Calculated properties

* Cu1 Si4 (space group Ccce): r2SCAN meta-GGA V/N 14.5 Å3/atom
* Ni1 Ru1 Si4 (space group P4/mmm), +3% biaxial strain in the (110) plane: DFT (PBE) D(E) averaged from about 0.2 eV below to about 0.2 eV above EF 0.357 states/eV per atom, strain energy 12.66 meV per atom, mean biaxial stress (tension positive) 4.834 GPa
* Co1 Pt2 Si4 Ti1 (space group Pm): DFT (PBE) formation energy -0.55 eV/atom
* Bi2 Ca1 Mg2 (space group P-3m1), +3% uniaxial strain along [0001]: HSE06@PBE calculated minimum direct band gap 1.097 eV
* Co1 Ni4 Si10 (space group R-3m), at 6 GPa: DFT (PBEsol) V/N 12.4 Å3/atom
* I6 Li1 Rb2 Sb1 (space group Fm-3m): r2SCAN+SOC (remark: doubtful: it includes the strain energy of another functional's geometry) formation energy -1.22 eV/atom
* La1 Na1 Se8 W2 (space group I-4): DFT (PBE) effective mass of electrons 0.96 mₑ
* 6H-ZnS (space group P63mc), started as P63mc (form 2): SevenNet-l3i5+D3(BJ) (machine-learned potential) elastic stiffness constant C44 25.22 GPa, energy relative to wurtzite -6.02 meV per atom
* Co3 Cu2 Ni3 (space group R-3m): DFT (PBEsol) D(E) averaged from about 0.2 eV below to about 0.2 eV above EF 1.361 states/eV per atom, spin polarization near EF -75.61 %, max. atomic spin moment ms 1.873 μB
* Co1 Ge2 O8 Rb6 (space group P-1): r2SCAN meta-GGA magnetization M 0.18 μ_B/atom
* NbSnS4 (space group P-3m1): r2SCAN+D3(BJ) V/N 21.1 Å3/atom
* As3 Cs1 O6 Zn1 (space group R3): MACE-MPA-0 (machine-learned potential) lowest optical phonon frequency at Γ (imaginary shown as negative) 36.23 1/cm
* Cs1 Li1 Nb2 O6 (space group R3): WC (remark: doubtful: it includes the strain energy of another functional's geometry) formation energy -2.59 eV/atom
* WMoO6 (space group Pmm2), -1.5% uniaxial strain along [100]: DFT (PBEsol) calculated band gap 0.17 eV
* Hg2 O4 W1 (space group I4/mmm), on the lattice of Hg2CrO4: DFT (PBE) mean nearest-neighbor separation 2.050 Å, average nearest-neighbor distance at the 4-coordinate W site 1.785 Å
* ThS2 (space group Pnma), on the lattice of ThSe2: r2SCAN meta-GGA (remark: without LO-TO splitting) highest optical phonon frequency at Γ 298 1/cm
* tetragonal Bi2Pd, -3.6% uniaxial strain along [110], other dimensions held: DFT-LDA (remark: without LO-TO splitting) highest optical phonon frequency at Γ 119 1/cm
* Hf1 S2 Se2 Ti1, ultrathin sheet, +2.4% uniaxial strain along a shortest lattice vector: DFT (PBE) ionization potential 5.53 eV
* anti-NiAs-type NbN, at 15 GPa: vdW-DF-cx V/N 10.2 Å3/atom [lab value: NbN (P63/mmc) at ambient pressure: volume = 10.55 Å³/atom (diffraction)]
* GeSi2N4 (space group R3m), -3% uniaxial strain along [0001]: HSE03 calculated minimum direct band gap 3.525 eV
* Sc1 Se1 (space group P-3m1): PBE+D3(BJ) D(E) averaged from about 0.4 eV below to about 0.4 eV above EF 0.462 states/eV per atom
* ZrSi (space group Pnma), on the lattice of TiSi: WC D(E) averaged from about 0.2 eV below to about 0.2 eV above EF 0.216 states/eV per atom
* ZrTi3Si4 (space group Pm): PET-OMat-S (machine-learned potential) V/N 15.7 Å3/atom
* Sb2 Sr1 V1 (space group I4/mmm), +0.5% biaxial strain in the (110) plane: DFT (PBEsol) out-of-plane strain normal to (110) -0.433 %